First-principles data

formula, space group, case, functional, remark, V/N [Å3/atom], measured
CdSbP, "C2, No. 5", -, PET-OMat-S (machine-learned potential), -, 27.6, -
PbSn2HgTe4, Imma, Imma order with 46% unlike pairs, DFT-PBEsol, -, 30.6, -
Au₇Al, "I4/mmm, No. 139", -, PET-OMAD-S (machine-learned potential), -, 16.7, -
Cr₃Pt₇, "C2/m, No. 12", -, MACE-MPA-0 (machine-learned potential), -, 15.0, -
InAl3P2SbAs, Cm, -, PET-MAD-S 1.6+D3(BJ) (machine-learned potential), -, 24.0, -
MnFe, "C2/m, No. 12", -, WC, -, 10.1, -
Zr₂PtS₆, "C2/m, No. 12", pressurized to 6 GPa, r2SCAN+D3(BJ), -, 18.9, -
AlIn₂Ga₂N₅, "Immm, No. 71", -, SevenNet-0 (machine-learned potential), -, 11.1, -
SnGe₂STe₂, "P3̄m1, No. 164", -, PET-MAD-S 1.6 (machine-learned potential), -, 26.0, -
niobium monosulfide (NbS), "P6̄m2, No. 187", biaxially strained by +1.5% in the (0001) plane, PET-OMat-S (machine-learned potential), -, 16.2, unstrained NbS (P-6m2): volume 15.55 Å³/atom (diffraction)
Hf₄CdC₂As, "P6̄m2, No. 187", -, SevenNet-0 (machine-learned potential), -, 17.0, -
Co₄CuIn₃, "P3m1, No. 156", -, DFT-r2SCAN, -, 15.5, -
Y₂WMoSi₂C, "Cm, No. 8", -1% axial strain in the [001] direction, PET-OMAD-S (machine-learned potential), -, 17.1, -
ZrIrCuAl, "P4/nmm, No. 129", -, DFT-r2SCAN, -, 15.6, -
AgZn2GaO4, Ama2, -, SevenNet-0 (machine-learned potential), -, 13.3, -
CsRbSnI₆, "I4̄m2, No. 119", -, DFT-PBEsol, doubtful: the cell may not be fully relaxed, 42.3, -